Computed values

In experiments on ScP3O9 (I-43d), the volume is 14.24 Å³/atom (diffraction). Within r2SCAN, scandium metaphosphate (space group Cc, #9) is found to have a volume of 13.3 Å³/atom.
Within r2SCAN, AlCuTa (space group Amm2, #38) is found to have a volume of 14.3 Å³/atom.
Within r²SCAN+rVV10, Hg8Cd7CrTe8S8 (space group P1) is found to have a volume of 29.4 Å³/atom.
Within r²SCAN+rVV10, SnGeSe2 (space group Pmc21, #26) is found to have a volume of 25.4 Å³/atom.
PbAs2O6 (space group P-31m, #162) was studied in r²SCAN+rVV10, where its volume equals 12.6 Å³/atom.
Within r2SCAN, Ga2CuSc3 (space group Cmcm, #63) is found to have a volume of 18.8 Å³/atom.
Within HSE06+D3, Ag2CdSiSe3S (space group Cm) is found to have a volume of 23.8 Å³/atom.
MgCl4 (space group R-3m, #166) was studied in r²SCAN+rVV10, where its volume equals 25.6 Å³/atom.
Al2CoY (space group Cmcm, #63) was studied in r²SCAN+rVV10, where its volume equals 17.5 Å³/atom.
Within r2SCAN, Rh3NiSr2 (space group R-3m, #166) is found to have a volume of 18.4 Å³/atom.
Within r²SCAN0, SnBi11F36 (space group C2, #5) is found to have a volume of 12.8 Å³/atom.
Within r²SCAN+rVV10, SnSr3O5 (space group I4/mcm, #140) is found to have a volume of 15.7 Å³/atom.
Within r2SCAN, CoZn3 (space group P63/mmc) (no spin) is found to have a volume of 12.4 Å³/atom.
Rb2SiTe5 (space group I4/mcm, #140) was studied in r2SCAN, where its volume equals 37.2 Å³/atom.
Within r²SCAN+rVV10, TiCuNaS3 (space group Pnma, #62) is found to have a volume of 18.0 Å³/atom.
Y8Sc18VN27 (space group C2/m) was studied in r²SCANh, where its volume equals 12.2 Å³/atom.
Zr2Pa (space group P-6m2, #187) was studied in r²SCAN+rVV10, where its volume equals 23.2 Å³/atom.
In11Ni6La5 (space group Cmmm, #65) was studied in r2SCAN, where its volume equals 22.0 Å³/atom.
Within r²SCAN+rVV10, Al2InSb3 (space group Cc, #9) is found to have a volume of 30.8 Å³/atom.
Zr3AsTe3 (space group P21/m, #11) was studied in PBEsol, where its volume equals 24.9 Å³/atom.
Within r2SCAN, V2Nb3Ge3 (space group P63/mcm, #193) is found to have a volume of 15.4 Å³/atom.
InGeTe3 (space group P-31m, #162) was studied in optB86b-vdW, where its volume equals 31.8 Å³/atom.
Nb8Pr7CaO32 (space group C2, #5) was studied in r2SCAN, where its volume equals 13.6 Å³/atom.
CuBiAg2O4 (space group P1, #1) was studied in r2SCAN, where its volume equals 14.3 Å³/atom.
In experiments on LuAuGe (P63mc), the volume is 19.68 Å³/atom (diffraction). LuAuGe (space group P63mc) was studied in r2SCAN, where its volume equals 19.9 Å³/atom.
Within r²SCAN+rVV10, NiTaCs2Se4 (space group C2/c, #15) is found to have a volume of 32.7 Å³/atom.
Within r2SCAN, Cs2PtC2H (space group Imm2, #44) is found to have a volume of 24.6 Å³/atom.
Within r2SCAN, Ta3SiN (space group Cmcm, #63) is found to have a volume of 13.9 Å³/atom.
Within r2SCAN, Co5FeGe3 (space group P63/mcm, #193) is found to have a volume of 11.6 Å³/atom.
ScAuO2 (space group R-3m, #166) was studied in r2SCAN, where its volume equals 13.8 Å³/atom.
Within HSE06, LuLiCs2Cl6 (space group Fm-3m, #225) is found to have a volume of 28.9 Å³/atom.
Within r²SCAN+rVV10, Ba9In4H (space group I4/m) is found to have a volume of 40.9 Å³/atom.